KF (Fm-3m), +2% biaxial strain in the (001) plane / PBEsol+D3(BJ) / energy relative to the unstrained cell 4.143 meV/atom / mean in-plane stress, positive in tension 1.779 GPa
wurtzite ZnS, -1% (0001) biaxial strain / DFT (PBEsol) / bulk modulus 84 GPa; vs lab value: unstrained ZnS (P63mc): bulk modulus = 76 GPa (single crystal)
LiF (Fm-3m) / DFT (PBEsol) / volume 8 Å³ per atom; vs lab value: volume = 8.17 Å³/atom (diffraction)
Na$_4$ICl$_3$ (Pm-3m, cubic) / PET-OMAD-S (machine-learned potential) / bulk modulus 22 GPa